{"formula": "monoclinic Nb3Mo7", "sg": "#12", "xc": "PET-MAD-S 1.6 (machine-learned potential)", "wavenumber of the lowest-lying optical phonon at the Brillouin zone centre (negative if imaginary) [cm⁻¹]": 131.2}
{"formula": "orthorhombic TiAu6Al6", "sg": "#71", "xc": "vdW-DF3-opt2", "cell volume per atom [Å^3/atom]": 17.6}
{"formula": "trigonal PtCu5Co4", "sg": "#156", "xc": "HSE06 hybrid DFT", "remark": "doubtful: it includes the strain energy of another functional's geometry", "formation enthalpy [eV/atom]": 0.02}
{"formula": "NiPd2Sn4", "sg": "Cm", "xc": "MACE-MPA-0 (machine-learned potential)", "cell volume per atom [Å^3/atom]": 20.3}
{"formula": "tetragonal NpGa6", "sg": "#123", "xc": "DFT-LDA", "formation enthalpy [eV/atom]": 0.84}
{"formula": "hexagonal BaZrAs2", "sg": "#194", "xc": "r2SCAN meta-GGA", "ρ [g cm⁻³]": 5.860, "average nearest-neighbor distance ⟨d_NN⟩ [Å]": 2.901, "a-axis length [Å]": 4.088, "unit-cell edge length c [Å]": 14.82, "⟨d⟩ from the Zr site to its 6 NNs [Å]": 2.787}
{"formula": "antiperovskite Sc3InN", "case": "(111) in-plane biaxial strain of +2.4%, no out-of-plane cell relaxation", "xc": "r2SCAN meta-GGA", "calculated band-gap energy [eV]": 0.00}
{"formula": "rhombohedral RuAgF6", "sg": "#148", "case": "uniaxial ε_[0001] = +2.4%, ε_⊥ = 0", "xc": "DFT (PBEsol)", "calculated band-gap energy [eV]": 0.58}
{"formula": "trigonal Hf3Br2Cl4", "sg": "#156", "xc": "BEEF-vdW", "cell volume per atom [Å^3/atom]": 23.7}
{"formula": "BiNbO4", "sg": "Cmc21", "case": "-1% uniaxial strain along [010]", "xc": "r2SCAN meta-GGA", "calculated lowest direct band-gap energy E_dir [eV]": 3.143, "observed": "BiNbO4 (P-1): optical gap = 3.36 eV (at an unstated temperature, by diffuse reflectance, on a polycrystal)"}
{"formula": "tetragonal Sr2RhCdN", "sg": "#123", "case": "at the lattice parameters of Sr2RhZnN", "xc": "DFT (PBEsol)", "bulk elastic modulus [GPa]": 79}
{"formula": "Sn6Ge7C3", "sg": "Pm", "xc": "r2SCAN meta-GGA", "formation enthalpy [eV/atom]": 0.47}
{"formula": "tetragonal CoPt2Pd", "sg": "#123", "xc": "DFT (PBEsol)", "average DOS within approximately ±0.2 eV of the Fermi level [states/eV per atom]": 1.079, "avg. Fermi velocity v_F [10⁵ m/s]": 3.811, "spin polarization ratio near the Fermi energy [%]": -25.27, "G_VRH [GPa]": 101.5, "E_Hill [GPa]": 267.9, "single-crystal elastic constant C11 [GPa]": 437.9}
{"formula": "TaOF2", "sg": "P4/mmm", "xc": "DFT (PBEsol)", "formation enthalpy [eV/atom]": -2.77}
{"formula": "monoclinic SrCuCrS3", "sg": "#11", "case": "90° spiral magnetic order", "xc": "WC", "maximum atom-resolved spin moment [μ_B]": 2.531, "magnetic energy difference ΔE vs. the FM-start calculation [meV per Cr atom]": 40.49}
{"formula": "monoclinic Sc2Pd4ZnIn", "sg": "#12", "case": "C2/m-ordered", "xc": "r2SCAN meta-GGA", "formation enthalpy [eV/atom]": -0.84}
{"formula": "triclinic InGa3SbAs3", "sg": "#1", "xc": "DFT (PBEsol)", "remark": "without LO-TO splitting", "highest Γ-point phonon frequency [cm⁻¹]": 253}
{"formula": "Mn3Al2B2", "sg": "Cmmm", "case": "spins ferromagnetic", "xc": "vdW-DF-cx", "calculated band-gap energy [eV]": 0.00}
{"formula": "triclinic BiSbS4", "sg": "#2", "xc": "HSE06+D3", "remark": "doubtful: the cells may differ in a second way, such as a distortion that only some of them made, so their differences needn't come from the stated change", "calculated band-gap energy [eV]": 1.60}
{"formula": "cubic HfNi4Cd", "sg": "#216", "xc": "DFT-LDA", "average DOS within approximately ±0.2 eV of the Fermi level [states/eV per atom]": 0.672}
{"formula": "CoAgInBi", "sg": "Pmn21", "case": "-1.5% uniaxial strain along [100]", "xc": "DFT-LDA", "average DOS within approximately ±0.2 eV of the Fermi level [states/eV per atom]": 0.575, "strain energy [meV per atom]": 0.915, "σ (uniaxial, tension positive) [GPa]": -0.976}
{"formula": "rhombohedral NiMoF6", "sg": "#148", "xc": "DFT (PBEsol)", "formation enthalpy [eV/atom]": -2.13}
{"formula": "hexagonal SrAuAs", "sg": "#187", "xc": "HSE06 hybrid DFT", "formation enthalpy [eV/atom]": -0.98}
{"formula": "monoclinic Zr2Ti2Ge3", "sg": "#12", "xc": "SOGGA11", "average DOS within approximately ±0.2 eV of the Fermi level [states/eV per atom]": 0.648}
{"formula": "orthorhombic AgSbS2", "sg": "#62", "case": "(010) in-plane biaxial strain of +0.5%", "xc": "HSE06 hybrid DFT", "a-axis length [Å]": 6.325, "b [Å]": 3.870, "unit-cell edge length c [Å]": 15.76, "ρ [g cm⁻³]": 5.058, "average nearest-neighbor distance ⟨d_NN⟩ [Å]": 2.492, "d_min(Ag–first shell) [Å]": 2.563, "observed": "unstrained AgSbS2 (phase not stated): density = 5.2 g/cm³"}
{"formula": "MnPd2Co", "sg": "I4/mmm", "xc": "SevenNet-l3i5 (machine-learned potential)", "G_VRH [GPa]": 62.55, "E_Hill [GPa]": 159.2, "single-crystal elastic constant C11 [GPa]": 150.9, "single-crystal elastic constant C12 [GPa]": 81.98, "single-crystal elastic constant C13 [GPa]": 93.39, "single-crystal elastic constant C33 [GPa]": 239.5}
{"formula": "V2CoNi2Si4", "sg": "P3m1", "xc": "PET-OMat-S (machine-learned potential)", "single-crystal elastic constant C44 [GPa]": 72.07, "Hill-averaged Poisson ratio": 0.359, "longitudinal wave velocity of the polycrystalline aggregate [km s⁻¹]": 6.438, "shear sound speed (polycrystalline) [km s⁻¹]": 3.021, "Debye temperature derived from elastic moduli [K]": 425.0}
{"formula": "tetragonal VNi2Ge", "sg": "#139", "xc": "PET-OMat-S (machine-learned potential)", "single-crystal elastic constant C44 [GPa]": 46.46, "Hill-averaged Poisson ratio": 0.385, "longitudinal wave velocity of the polycrystalline aggregate [km s⁻¹]": 5.504, "shear sound speed (polycrystalline) [km s⁻¹]": 2.378, "Debye temperature derived from elastic moduli [K]": 347.6}
{"formula": "CF4", "sg": "C2/c", "case": "at 2 GPa", "xc": "vdW-DF2", "remark": "without LO-TO splitting", "highest Γ-point phonon frequency [cm⁻¹]": 1181}
{"formula": "MgSn5Se6", "sg": "C2/m", "xc": "MACE-MPA-0 (machine-learned potential)", "wavenumber of the lowest-lying optical phonon at the Brillouin zone centre (negative if imaginary) [cm⁻¹]": 42.05}
{"formula": "trigonal Ti2TaV3C4", "sg": "#164", "xc": "optB86b-vdW", "calculated band-gap energy [eV]": 0.00}
{"formula": "tetragonal NbNi2Si2", "sg": "#139", "xc": "PBEsol+DMFT", "largest paramagnetic-state d-shell local moment at long times [μ_B]": 0.112, "largest instantaneous d-electron local moment [μ_B]": 1.742, "quasiparticle mass enhancement factor m*/m_b": 1.171}